Computed values

Calculations on BaS2Sr (P4/nmm) with r2SCAN+rVV10 yield a ratio of bulk to shear moduli (K/G) of 1.66, a longitudinal sound velocity of 4.74 km/s, a shear sound velocity of 2.74 km/s, an average sound speed v_avg of 3.04 km/s, a Θ_D of 291 K and a minimal lattice thermal conductivity (k_min) of 0.59 W/(m·K).

Calculations on VMnNi6 (P4/mmm) with r²SCAN yield an abs. cross section per particle volume (small sphere in water, 400–700 nm) of 9.1 μm²/μm³ and an abs. cross section per particle volume (small sphere in water, 700–1350 nm) of 2.4 μm²/μm³.

Calculations on Mg2Ni9Zr (R-3m) with r²SCAN yield a μ_0M of 0.20 T and an electron spin polarisation at ε_F of -50 %.

Calculations on C4Ca3O12Sr (R32) with r²SCAN yield a B of 76.1 GPa.

With r2SCAN+rVV10, we obtain for CdCl4Sn (P2/m) an atomic volume of 27.1 A^3/atom.

With r²SCAN, we obtain for C2InNb4Se (P-6m2) a formation energy per atom of -0.64 eV per atom.

Calculations on Mg4N8Nb3Sc (R-3m) with r²SCAN yield an incompressibility of 212 GPa.

With r²SCAN, we obtain for BiS2Ti (P2/c) (remark: metallic, and in good metals electrons carry most of the heat) a ratio of bulk to shear moduli (K/G) of 3.17, a longitudinal sound velocity of 4.12 km/s, a shear sound velocity of 1.94 km/s, an average sound speed v_avg of 2.18 km/s, a Θ_D of 232 K and a minimal lattice thermal conductivity (k_min) of 0.57 W/(m·K).

Calculations on P2O3 (P21) with HSE yield a computed min. direct gap of 4.25 eV and a computed E_gap with SO coupling of 4.16 eV.

With r²SCAN, we obtain for As2BTi6 (P-62m) an incompressibility of 156 GPa.

With r²SCAN, we obtain for Ga2Pt2RhSnY3 (Amm2) an atomic volume of 20.0 A^3/atom.

Calculations on NbBe12 (I4/mmm) with r²SCAN (remark: metallic, and in good metals electrons carry most of the heat) yield a ratio of bulk to shear moduli (K/G) of 0.93, a longitudinal sound velocity of 10.6 km/s, a shear sound velocity of 7.08 km/s, an average sound speed v_avg of 7.74 km/s, a Θ_D of 1122 K and a minimal lattice thermal conductivity (k_min) of 3.3 W/(m·K).

Calculations on BaMg2Sr2 (P4/mbm) with r²SCAN yield an electric field gradient V_zz at Ba of 2.02 ×10²¹ V/m², a η of the EFG at Ba of 0.00, a modulus of the barium nuclear quadrupole coupling e²Qq/h of 11.5 MHz, a highest zero-field quadrupole resonance frequency of the Ba nuclei of 5.76 MHz, an electric field gradient V_zz at Sr of 3.26 ×10²¹ V/m² and a η of the EFG at Sr of 0.27.

With r2SCAN+U shifted to the HSE06 gap, we obtain for Fe4O12P3 (Cc) a real part of the refractive index at 589 nm with the electric field 13° off the a axis of 1.79, a principal refractive index at 589 nm (axis inclined 38° to c) of 1.82 and a refractive index along the b axis at 589 nm of 1.89.

Calculations on Ba2LaRh9 (R-3m) with r²SCAN (remark: metallic, and in good metals electrons carry most of the heat) yield a ratio of bulk to shear moduli (K/G) of 3.39, a longitudinal sound velocity of 4.20 km/s, a shear sound velocity of 1.93 km/s, an average sound speed v_avg of 2.18 km/s, a Θ_D of 243 K and a minimal lattice thermal conductivity (k_min) of 0.63 W/(m·K).

With r2SCAN+U, we obtain for Mn4O12P3 (Cc) an effective mass of electrons of 1.80 m_0.

With r²SCAN, we obtain for Ag3Al4 (C2/m) an elastic constant C46 of 9.6 GPa.

With r²SCAN, we obtain for Hf4In5Zn2 (P2/m) an imaginary part of the interband dielectric function at 3 eV of 18 and an imaginary part of the interband dielectric function at 5 eV of 10.

With r²SCAN, we obtain for B2Ru5Ta2Ti (P4/mbm) a computed E_gap of 0.00 eV.

In experiments on Y1.5In0.5O3 (alloy, Ia-3), the band gap is 4.7 eV (film, UV-vis transmission). With HSE, we obtain for InO6Y3 (Cmc21) a computed E_gap of 4.04 eV.

With r2SCAN+U shifted to the HSE06 gap, we obtain for Li3CoMnO6 (C2) a long-wavelength refractive index of 2.63, an optical permittivity ε_opt of 6.93, a n at 589 nm of 3.23, a Δn (long-wavelength limit) of 0.396, a double refraction for 589 nm light of 0.895 and a lowest photon energy with direct absorption coefficient α_dir ≥ 1 μm⁻¹ of 1.81 eV.

With r²SCAN, we obtain for FeAgZn6 (P4/mmm) a mean atoms-in-molecules (AIM) charge on Fe of 0.10 e, a mean atoms-in-molecules (AIM) charge on Ag of -0.35 e and a mean atoms-in-molecules (AIM) charge on Zn of 0.04 e.

With r2SCAN+U, we obtain for NiO8Pb2Pu (Cmmm) a density of states effective mass for electrons of 13 m_0, a N_c at 300 K of 1.2e+21 cm⁻³, an energy distance to the next-lowest conduction band with the same spin orientation of 0.15 eV, a hole mass of 4.0 m_0, a density-of-states mass m_d* for holes of 4.3 m_0 and a VB effective density of states at 300 K of 2.2e+20 cm⁻³.

With r²SCAN, we obtain for CoNi (C2/m) an unscreened Drude plasma frequency ħω_p of 7.07 eV, a lowest principal unscreened plasma frequency of 6.83 eV, a lowest bulk plasmon energy of 11.83 eV, a plasmonic quality factor −ε_1/ε_2 at 633 nm of 0.46, a solar-weighted absorptance of an optically thick sample of 28 % and a visible light transmission (VLT) through a 10 nm film of 19 %.